Simulation summary

When Ca6ZrO8 (Fm-3m) is calculated with r²SCAN, at 300 K with vibrations, the volume at 300 K with vibrations by r2SCAN is 14.68 Å³ per atom.
When SmMg2Si2 (P4/mmm) is calculated with r²SCAN, at 300 K with vibrations, the volume at 300 K with vibrations by r2SCAN is 20.88 Å³ per atom.
We ran r²SCAN, at 300 K with vibrations on intermetallic Sc5Pd2Ga5 (No. 71) and found that its volume at 300 K with vibrations by r2SCAN is 18.58 Å³ per atom.
We ran r²SCAN+rVV10, at 300 K with vibrations on Cd2SnSiAs4 (I-4) and found that its volume at 300 K with vibrations by r2SCAN is 25.92 Å³ per atom.
When InVO4 (Cmcm) is calculated with r²SCAN, at 300 K with vibrations, the volume at 300 K with vibrations by r2SCAN is 13.67 Å³ per atom. When it is measured, the volume is 13.53 Å³/atom (diffraction).
When YB4 (yttrium boride) (No. 127) is calculated with r²SCAN, at 300 K with vibrations, the volume at 300 K with vibrations by r2SCAN is 10.26 Å³ per atom. Experiment gives YB4 (P4/mbm) a volume of 10.16 Å³/atom (diffraction).
We ran r²SCAN, at 300 K with vibrations on pyrochlore Nd2Zr2O7 and found that its volume at 300 K with vibrations by r2SCAN is 14.14 Å³ per atom. In the lab, it shows a volume of 13.86 Å³/atom (diffraction).
When AlHf3N2 (aluminum hafnium nitride) (No. 194) is calculated with r²SCAN, at 300 K with vibrations, the volume at 300 K with vibrations by r2SCAN is 14.37 Å³ per atom.
When MgRuP (magnesium ruthenium phosphide) (No. 62) is calculated with r²SCAN, at 300 K with vibrations, the volume at 300 K with vibrations by r2SCAN is 14.76 Å³ per atom.
We ran r²SCAN, at 300 K with vibrations on Ca6SnO8 (calcium tin oxide) (No. 225) and found that its volume at 300 K with vibrations by r2SCAN is 14.58 Å³ per atom.
When ScTi3N4 (Cmmm) is calculated with r²SCAN, at 300 K with vibrations, the volume at 300 K with vibrations by r2SCAN is 9.99 Å³ per atom.
We ran r²SCAN, at 300 K with vibrations on CaTe3O8 (No. 15) and found that its volume at 300 K with vibrations by r2SCAN is 13.64 Å³ per atom. Experiment gives CaTe3O8 (C2/c) a volume of 13.37 Å³/atom (diffraction).
We ran r²SCAN, at 300 K with vibrations on La2SiO5 (P21/c) and found that its volume at 300 K with vibrations by r2SCAN is 14.79 Å³ per atom.
When Zr5Sb3O (No. 193) is calculated with r²SCAN, at 300 K with vibrations, the volume at 300 K with vibrations by r2SCAN is 19.85 Å³ per atom.
When Sc2TeSe (R3m) is calculated with r²SCAN, at 300 K with vibrations, the volume at 300 K with vibrations by r2SCAN is 22.98 Å³ per atom.
We ran r²SCAN+rVV10, at 300 K with vibrations on intermetallic Y4MgGa12 (No. 229) and found that its volume at 300 K with vibrations by r2SCAN is 19.47 Å³ per atom.
We ran r²SCAN, at 300 K with vibrations on TiNbC2 (I41/amd) and found that its volume at 300 K with vibrations by r2SCAN is 10.81 Å³ per atom.
We ran r²SCAN, at 300 K with vibrations on FePO4 (No. 63) and found that its volume at 300 K with vibrations by r2SCAN is 10.95 Å³ per atom. Experimentally, FePO4 (P3121) has a volume of 13.62 Å³/atom (173 K, diffraction).
We ran r²SCAN+rVV10, at 300 K with vibrations on intermetallic GaSn2Bi (No. 122) and found that its volume at 300 K with vibrations by r2SCAN is 33.48 Å³ per atom.
We ran r²SCAN, at 300 K with vibrations on CaFe2O4-type SrY2O4 and found that its volume at 300 K with vibrations by r2SCAN is 14.80 Å³ per atom. In experiments on SrY2O4 (Pnma), the volume is 14.58 Å³/atom (diffraction).
When BiBO3 (No. 14) is calculated with r²SCAN, at 300 K with vibrations, the volume at 300 K with vibrations by r2SCAN is 13.27 Å³ per atom. Experiment gives it a volume of 13.07 Å³/atom (diffraction).
When YZr3N4 (yttrium zirconium nitride) (No. 12) is calculated with r²SCAN, at 300 K with vibrations, the volume at 300 K with vibrations by r2SCAN is 12.70 Å³ per atom.
When Y2SbSe (No. 166) is calculated with r²SCAN, at 300 K with vibrations, the volume at 300 K with vibrations by r2SCAN is 27.19 Å³ per atom.
When Zr2TiC3 (zirconium titanium carbide) (No. 164) is calculated with r²SCAN, at 300 K with vibrations, the volume at 300 K with vibrations by r2SCAN is 12.22 Å³ per atom.